| compound | space group | theory | result | expt. |
|---|---|---|---|---|
| Ca6PdZn2 | No. 71 | DFT (r2SCAN) | magnetisation 0.004 T; spin polarisation at Fermi level -8 % | - |
| Cu2NiGeTe4 | I-42m | r2SCAN+rVV10 | resistivity times mean free path along worst axis 31.7 ×10⁻¹⁶ Ω m² | - |
| MgHfO3 | No. 62 | DFT (r2SCAN) | distance to the next valence band 0.14 eV | - |
| GdIn | No. 47 | DFT (r2SCAN) | resistivity times mean free path along worst axis 43.9 ×10⁻¹⁶ Ω m² | - |
| HfPd9Ag2 | No. 123 | DFT (r2SCAN) | nearest neighbours (Hf–Pd) 2.78 Å; nearest neighbours (Pd–Pd) 2.78 Å; nearest neighbours (Pd–Ag) 2.79 Å | - |
| V4WAl | No. 65 | DFT (r2SCAN) | elastic constant (C44) 77.6 GPa; elastic constant (C55) 57.5 GPa; elastic constant (C66) 94.4 GPa | - |
| ZrTa5Nb6 | Immm | DFT (r2SCAN) | unscreened plasma energy of free electrons 6.76 eV; least unscreened plasma energy over polarisations 6.04 eV; lowest plasmon 13.60 eV; plasmonic quality −ε1/ε2 at 633 nm 0.52; sunlight absorbed by an opaque piece 31 %; daylight through a 10 nm film 36 % | - |
| Cu2NiO4 | No. 88 | r2SCAN+U | Curie Weiss temperature -40 K | - |
| CsLaTe4 | No. 125 | r2SCAN+rVV10 | energy of formation -1.22 eV per atom | - |
| Rh7Al | No. 225 | DFT (r2SCAN) | permittivity at 633 nm (ε1) -31; permittivity at 633 nm (ε2) 25 | - |
| Cs2TaBr2Cl4 | No. 139 | r2SCAN+rVV10 | volume 31.2 Å³ per atom | - |
| Mg2IrCu | No. 123 | DFT (r2SCAN) | states at the Fermi level per eV per atom of its element (Ir 5d) 0.30; states at the Fermi level per eV per atom of its element (Cu 3d) 0.070 | - |
| Fe3Co | I4/mmm | DFT (r2SCAN) | elastic constant (C11) 347 GPa; elastic constant (C12) 96.6 GPa; elastic constant (C13) 151 GPa; elastic constant (C33) 302 GPa; elastic constant (C44) 133 GPa; elastic constant (C66) 73.9 GPa | - |
| BaIr2O6 | No. 146 | DFT (r2SCAN) | elastic constant (C11) 144 GPa; elastic constant (C12) 58.2 GPa; elastic constant (C13) 64.0 GPa; elastic constant (C33) 148 GPa; elastic constant (C44) 54.2 GPa; elastic constant (C14) -12.4 GPa | - |
| Ca2Ru7O18 | No. 2 | DFT (r2SCAN) | mean electron mass 3.40 electron masses | - |
| Sr2ZnInN | No. 11 | r2SCAN+rVV10 | energy of formation -0.56 eV per atom | - |
| 1T'-MoTe2 | - | r2SCAN+rVV10 | shear modulus 17.7 GPa; Young's modulus 46.2 GPa; Poisson ratio 0.31; density 7.46 g/cm³; hydrostatic bulk modulus 27.9 GPa; universal anisotropy index 17 | density 7.67 g/cm³ (β, monoclinic), bulk modulus 24 GPa (1T' monoclinic, high-pressure XRD equation of state) |
| Ge2Nb2O7 | No. 4 | DFT (r2SCAN) | mean Bader charge (Ge) 1.39 e; mean Bader charge (Nb) 2.84 e; mean Bader charge (O) -1.21 e | - |
| Ca5PdGa2 | I4/mcm | DFT (r2SCAN) | resistivity times mean free path along worst axis 30.8 ×10⁻¹⁶ Ω m² | - |
| PbPaVO5 | No. 15 | hybrid DFT (HSE06) | calculated least direct gap 2.05 eV; calculated band gap with spin-orbit coupling 1.93 eV | - |
| Ba8In3Ga2 | No. 65 | DFT (r2SCAN) | electrons per atom (filled shells, Ba 5p) 6.0; band centre from the Fermi level (filled shells, Ba 5p) -14.28 eV; electrons per atom (filled shells, In 5s) 1.7; band centre from the Fermi level (filled shells, In 5s) -4.91 eV; electrons per atom (filled shells, In 5p) 2.9; band centre from the Fermi level (filled shells, In 5p) -0.91 eV | - |
| Ti4WC4N | No. 166 | DFT (r2SCAN) | absorption of a small sphere in water (400 to 700 nm) 13 μm²/μm³; absorption of a small sphere in water (700 to 1350 nm) 9.7 μm²/μm³ | - |
| NaBaAgH4 | No. 156 | hybrid DFT (HSE06) | calculated least direct gap 3.65 eV; calculated band gap with spin-orbit coupling 3.27 eV | - |
| YAg2Au8 | No. 12 | DFT (r2SCAN) | mean interband ε2 from 800 to 2500 nm 55 | - |